At the LAK level, the Mo-Cu-Zn compound MoCu3Zn2 (P4/mmm) (remark: doubtful: it includes the strain energy of another functional's geometry) shows an enthalpy of formation of 0.06 eV/atom.
At the PBEsol level, scandium(III) telluride (Sc2Te3) (C2/c) (at 2 GPa) shows a cell volume per atom of 27.4 Å^3/atom. Experimentally, Sc2Te3 (Fddd) at ambient pressure has a volume of 29.41 Å³/atom (298 K, diffraction).
At the SOGGA level, AlB2N3 (I-4m2) (+1% biaxial strain in the (001) plane) shows a cell volume per atom of 7.3 Å^3/atom.
At the PBEsol level, the lithium magnesium aluminum oxide LiMg2AlO4 (I-42m) shows an incompressibility of 108 GPa.
According to BEEF-vdW, PtV2S4Se2 (C2/m) (on the lattice of PtNb2S4Se2) has a density of states N(E) averaged over approximately EF ± 0.2 eV of 0.224 states/eV per atom.
At the HISS level, SnSi4C (Imm2) (at 8 GPa) shows a calculated band-gap energy of 0.00 eV.
According to rev-vdW-DF2+U+SOC, the Gd-Pd-Rh-In compound Gd3Pd2Rh4In3 (Imm2) has a net spin moment of 1.79 μB/atom.
At the r²SCAN+D3(BJ) level, chalcopyrite copper indium telluride shows a calculated band-gap energy of 0.49 eV. Experimentally, it has a band gap of 0.95 eV (chalcopyrite, 298 K).
According to HSE06+D3(BJ), ZrPtS3Te (P3m1) (+1% biaxial strain in the (0001) plane) has a calculated band-gap energy of 0.30 eV.
At the HSE06 level, the Li-Lu-Ni-Sn compound LiLuNiSn (F-43m) (+2% biaxial strain in the (001) plane, other dimensions held) shows a lowest optical phonon frequency at Γ (imaginary shown as negative) of 133.7 cm⁻¹.
According to r²SCAN, Cu2SnO2 (C2/c) has an electron effective mass of 0.34 m₀.
According to HSE06, the cesium gallium fluoride Cs2GaF5 (P4/mmm) has a cell volume per atom of 22.2 Å^3/atom.
At the HSE06 level, Zr3Nb3N4 (R32) (on the lattice of Zr3Mo3N4) shows a density of states N(E) averaged over approximately EF ± 0.2 eV of 0.436 states/eV per atom.
According to HSE06, Cd2Zn3STe4 (R3m) has an enthalpy of formation of -0.60 eV/atom.
According to OFR2, the Nb-Al compound Nb2Al (I4/mmm) has a density of states N(E) averaged over approximately EF ± 0.2 eV of 1.047 states/eV per atom and an average electron speed at the Fermi level of 2.757 10⁵ m/s.
At the SOGGA level, Cd7S4TeSe2 (Cm) shows an orientationally averaged effective hole mass (harmonic average) of 0.242 m₀ and a ΔH_mix relative to Cd7S4Se3 (Imm2) and Cd7S4Te3 (Imm2) of 1.268 meV per atom.
At the LDA level, the Sr-Rh-Ga compound SrRhGa (P4/nmm) shows an incompressibility of 51 GPa.
According to PET-OMat-S (machine-learned potential), the Mo-Ru-Ag compound Mo6RuAg (Pm-3) has an enthalpy of formation of 0.22 eV/atom.
According to r²SCAN, Mg3ZnSTe3 (R3m) (remark: without LO-TO splitting) has a highest-frequency Γ mode without LO–TO splitting of 299 cm⁻¹.
At the PBEsol+D3(BJ) level, gold(I) iodide (AuI) (P-3m1) shows a cell volume per atom of 28.0 Å^3/atom. As measured, AuI (P42/ncm) has a volume of 32.48 Å³/atom (diffraction).
According to r²SCAN+rVV10, Ga2PSb (R3m) (+1.2% biaxial strain in the (0001) plane) has a strain energy Es of 3.195 meV per atom and an avg. in-plane stress (+ = tension) of 1.736 GPa.
At the BEEF-vdW level, the potassium aluminum indium telluride K2AlInTe4 (I-42m) shows an orientationally averaged effective hole mass (harmonic average) of 0.696 m₀, an arithmetic mean of the Voigt and Reuss shear moduli of 10.92 GPa, a Young's modulus (Voigt–Reuss–Hill average) of 27.27 GPa, an elastic stiffness constant C11 of 28.81 GPa and an elastic stiffness constant C12 of 12.14 GPa.
At the HSE06 level, the indium antimonide InSb2 (P-3m1) shows an enthalpy of formation of 0.05 eV/atom.
At the PBEsol level, the Co-Sn compound CoSn4 (Ccce) shows a unit-cell parameter a of 6.181 angstrom, a b of 11.45 angstrom, a c-axis lattice parameter of 6.109 angstrom, a theoretical density of 8.201 g cm⁻³ and a mean NN distance of 2.654 angstrom.
At the r²SCAN level, the scandium gallium aluminum nitride ScGa4AlN6 (P3m1) shows an ε(0) of 10.3.
At the PET-OMat-S (machine-learned potential) level, the strontium calcium iridium germanide SrCaIr4Ge4 (Cmmm) (+1% biaxial strain in the (001) plane) (remark: without LO-TO splitting) shows a highest-frequency Γ mode without LO–TO splitting of 248 cm⁻¹.
At the LDA (VWN) level, the scandium indium nitride ScInN2 (P4/nmm) shows an orientationally averaged effective hole mass (harmonic average) of 0.492 m₀.
At the PET-OMAD-S (machine-learned potential) level, ScAlN2 (R-3m) shows an incompressibility of 223 GPa.
At the PBEsol+DMFT level, the erbium iron silicide ErFe2Si2 (I4/mmm) (+2% biaxial strain in the (001) plane) shows a long-time d-shell moment in the paramagnet (maximum over sites) of 0.318 Bohr magnetons, an instantaneous d-shell moment (maximum over sites) of 1.702 Bohr magnetons and a m*/m_band of 1.384.
At the r²SCAN level, the Ru-Ni-Ag-Al compound RuNiAgAl2 (I4mm) (+1.5% biaxial strain in the (001) plane) shows an ε⊥ (normal to the (001) plane) of -1.591 %.
At the optB86b-vdW level, Zr2SSe2Te (P3m1) shows a calculated band-gap energy of 0.00 eV.
According to HSE06, VW (Fd-3m) (+1.5% biaxial strain in the (111) plane, other dimensions held) has a calculated band-gap energy of 0.00 eV.